With r²SCAN, we obtain for tetragonal AgNi2VS4 [P-42m, #111] (+1.2% [110] uniaxial strain) (remark: without LO-TO splitting) a highest optical phonon frequency at Γ of 443 cm^-1.
Calculations on CaTi2Ir2 [I4/mmm] (at 7.5 GPa) with r²SCAN (remark: without LO-TO splitting) yield a highest optical phonon frequency at Γ of 325 cm^-1.
Calculations on Cu2TeBr6 [R-3] (-1.2% uniaxial strain along [1-100]) with r2SCAN+D3(BJ) (remark: without LO-TO splitting) yield a highest optical phonon frequency at Γ of 209 cm^-1.
Calculations on orthorhombic CaLaPtCu [Amm2, #38] with r²SCAN (remark: without LO-TO splitting) yield a highest optical phonon frequency at Γ of 181 cm^-1.
With GGA-PBEsol, we obtain for rhombohedral Zn5S4Te [R3m, #160] (at 4.5 gigapascals) (remark: without LO-TO splitting) a highest optical phonon frequency at Γ of 363 cm^-1.
In experiments on unstrained InSb (zinc blende, F-43m), the highest zone-centre phonon is 180 cm⁻¹ (Raman spectroscopy). With r²SCAN, we obtain for super-Cmcm InSb (+2.4% axial strain along [100] at fixed cross-section) (remark: without LO-TO splitting) a highest optical phonon frequency at Γ of 163 cm^-1.
With SevenNet-l3i5 (machine-learned potential), we obtain for cubic K2TiTaO6 [Fm-3m, #225] (remark: without LO-TO splitting) a highest optical phonon frequency at Γ of 808 cm^-1.
With r²SCAN, we obtain for tetragonal CaZrCo2 [P4/mmm, #123] (fixed CaZrIr2 cell) (remark: without LO-TO splitting) a highest optical phonon frequency at Γ of 211 cm^-1.